First-principles data

Q: What does r2SCAN give for Rh4Cu2Ge2H (C2) (no spin)?
A: The average volume per atom is 12.2 Å³/atom.

Task: estimate the r2SCAN result for LaRh2Ge2 (I4/mmm, no. 139).
Answer: average volume per atom 18.7 Å³/atom

Q: What does r2SCAN give for CeThN2BrCl (P4mm)?
A: The average volume per atom is 20.1 Å³/atom.

Q: What does r2SCAN+rVV10 give for Tl2MgS2 (P-3m1, no. 164)?
A: The average volume per atom is 24.7 Å³/atom.

Q: What does PBE give for Ti2Ta (I4/mmm, no. 139)?
A: The average volume per atom is 17.6 Å³/atom.

Task: estimate the r2SCAN+rVV10 result for RbI7 (P21/c) (no spin).
Answer: average volume per atom 44.5 Å³/atom

Q: What does r2SCAN give for BaRuGe (Cmcm)?
A: The average volume per atom is 31.1 Å³/atom.

Q: What does r2SCAN+rVV10 give for Rb6Sr3P4S16 (I-4, no. 82) (nonmagnetic calculation)?
A: The average volume per atom is 28.0 Å³/atom.

Q: What does r2SCAN give for Mg2Zr2Nb3B12 (R-3m, no. 166)?
A: The average volume per atom is 10.3 Å³/atom.

Task: estimate the r2SCAN result for KSrYF6 (Imm2).
Answer: average volume per atom 15.5 Å³/atom

Task: estimate the r2SCAN+rVV10 result for defect chalcopyrite zinc gallium selenide (I-4, no. 82).
Answer: average volume per atom 23.7 Å³/atom

Q: What does r2SCAN+rVV10 give for CaAu2 (I4/mmm, no. 139)?
A: The average volume per atom is 20.9 Å³/atom.
When CaAu2 (Imma) is measured, the volume is 21.88 Å³/atom (diffraction).

Task: estimate the r2SCAN result for ZnAl (R-3m, no. 166).
Answer: average volume per atom 15.3 Å³/atom

Q: What does r2SCAN give for ordered Rb1.5Na0.5WO4 (P-3m1, no. 164)?
A: The average volume per atom is 18.5 Å³/atom.

Task: estimate the r2SCAN result for Ra2Pt2SiP (P21, no. 4).
Answer: average volume per atom 25.2 Å³/atom

Task: estimate the r2SCAN result for hafnium tin carbide MAX phase.
Answer: average volume per atom 17.3 Å³/atom

Q: What does r2SCAN give for defect chalcopyrite ZnGa2Te4 (I-4)?
A: The average volume per atom is 30.8 Å³/atom.

Task: estimate the r2SCAN+rVV10 result for thallium fluoride (P4/nmm, no. 129).
Answer: average volume per atom 20.4 Å³/atom
As measured, it has a volume of 21.91 Å³/atom (diffraction).

Q: What does r2SCAN+rVV10 give for BaSrPt (F-43m)?
A: The average volume per atom is 34.9 Å³/atom.

Q: What does r2SCAN+rVV10 give for SrSbF5 (Pbcm, no. 57)?
A: The average volume per atom is 15.1 Å³/atom.
As measured, it has a volume of 15.55 Å³/atom (diffraction).

Task: estimate the HSE06+D3 result for SnS2Br2 (P21/c, no. 14).
Answer: average volume per atom 25.4 Å³/atom

Task: estimate the r2SCAN+rVV10 result for In2ThBr6 (C2/c).
Answer: average volume per atom 31.6 Å³/atom

Task: estimate the r2SCAN result for Rh2VSn (Fm-3m, no. 225).
Answer: average volume per atom 15.4 Å³/atom
When it is measured, the volume is 14.84 Å³/atom (diffraction).

Q: What does r2SCAN+rVV10 give for MgGaIO6 (P312, no. 149)?
A: The average volume per atom is 10.3 Å³/atom.

Q: What does r2SCAN give for Li2CaO2 (P-3m1, no. 164)?
A: The average volume per atom is 10.4 Å³/atom.

Task: estimate the r2SCAN result for CaPdH (P4/mmm, no. 123).
Answer: average volume per atom 15.2 Å³/atom

Task: estimate the PBE result for CaNb4 (P4/nmm) (no spin).
Answer: average volume per atom 21.6 Å³/atom

Q: What does r2SCAN give for CaThGe3 (P-4m2, no. 115)?
A: The average volume per atom is 23.8 Å³/atom.

Q: What does r2SCAN give for CaAuSi (P-6m2, no. 187) (nonmagnetic calculation)?
A: The average volume per atom is 21.8 Å³/atom.

Task: estimate the r2SCAN+rVV10 result for HfSnO4 (Pmmm, no. 47).
Answer: average volume per atom 12.3 Å³/atom

Q: What does r2SCAN give for Li2PtGe2Si (Cmcm, no. 63)?
A: The average volume per atom is 15.7 Å³/atom.

Task: estimate the r2SCAN result for OsPS (P21/c, no. 14).
Answer: average volume per atom 15.4 Å³/atom